Experiment gives TlGaTe2 (I4/mcm) a volume of 30.48 Å³/atom (diffraction). With BEEF-vdW, we obtain for TlGaTe₂ in I4/mcm, tetragonal an average volume per atom of 33.7 Å³/atom.

As measured, SmScO3 (Pnma) has a volume of 12.70 Å³/atom (diffraction). With PBE0, we obtain for SmScO₃ in Pnma, orthorhombic an average volume per atom of 12.6 Å³/atom.

In experiments on Ca4Al6WO16 (I-43m), the volume is 14.85 Å³/atom (diffraction). With HSE06+D3, we obtain for Ca4Al6WO16 in I-43m (remark: D3 may have made this false) an average volume per atom of 14.9 Å³/atom.

With vdW-DF3-opt2, we obtain for alpha-Mg3Bi2 in P-3m1 an average volume per atom of 28.0 Å³/atom.